Computed values

- HfTaV4 (space group F-43m), Mo substituting for Ta, 1 in 4: PET-OMAD-S (machine-learned potential) substitution energy E_sub 0.11 eV
- cubic ZrOS: LDA average volume per atom 15.0 Å³ per atom; vs lab value: volume 15.40 Å³/atom (diffraction)
- ZnPbNP (space group P3m1): rVV10 calculated band gap 0.00 eV
- PbGe (space group F-43m), neutral H interstitial, 32-atom cell, Ge-rich: r2SCAN (remark: doubtful: it includes the strain energy of another functional's geometry) formation enthalpy 0.77 eV
- α-BeO: PBEsol heat of formation -2.83 eV atom⁻¹; vs lab value: formation enthalpy -609.4 kJ/mol (298 K, Kubaschewski thermochemical tables)
- 2H-GaSb, (10-10)-oriented surface, 3.8-Å-thick slab: PET-OMAD-S (machine-learned potential) γ_surf 0.42 J/m^2
- Pb2Si4C5Ge (space group Pm): PBE ρ 6.237 g/cm3, mean nearest-neighbour distance 1.981 Å, cell length a 6.079 Å, cell length b 3.307 Å, lattice parameter c 8.737 Å, lattice parameter β (conventional cell) 91.76 °
- CoSbS (space group P213), (001)-oriented surface, 11.5-Å-thick slab: r2SCAN IP 4.87 eV
- Ti3Pb intermetallic (space group P63/mmc), (0001)-oriented surface, 9.5-Å-thick slab: LDA (remark: doubtful: it includes the strain energy of another functional's geometry) γ_surf 1.75 J/m^2
- Pb4S2SeTe (space group P2/m): PBEsol calculated largest gap near EF 0.291 eV, calculated highest occupied to lowest unoccupied eigenvalue gap 0.291 eV
- Sc6Al3GaN10 (scandium aluminum gallium nitride) (space group Amm2): PET-OMAD-S (machine-learned potential) GH 161.8 GPa, aggregate Young's modulus Y (VRH) 386.6 GPa, Γ-point frequency of the computational cell's topmost phonon branch 759.3 cm^-1, Sc3Ga2N5–Sc3Al2N5 mixing energy (I4/mmm endmembers as reference) 1.175 meV atom⁻¹, νH 0.195, polycrystalline longitudinal sound velocity 9.706 km/s
- WGeSi (space group I4mm), (100)-oriented surface, 6.5-Å-thick slab: r²SCAN+SOC (remark: doubtful: it includes the strain energy of another functional's geometry) γ_surf 2.45 J/m^2
- SrHfSb2 (strontium hafnium antimonide) (space group R-3m), Se-on-Sb substitution (SeSb), substituted fraction x = 1/14: r2SCAN electronic density of states near the Fermi level (within about 0.4 eV) 0.225 states/eV per atom
- Ge2Sb2Te5 (space group Cm), (010)-oriented surface, 12.0-Å-thick slab: PBEsol EA 4.16 eV
- BiI3-type FeCl3, nanosheet, 2-layer stack: optB88-vdW (remark: not the ground state) maximum site-projected spin moment 3.841 μB
- Ti2SiGe (space group Pmmm): PBE cell length a 3.661 Å, cell length b 3.790 Å, lattice parameter c 4.458 Å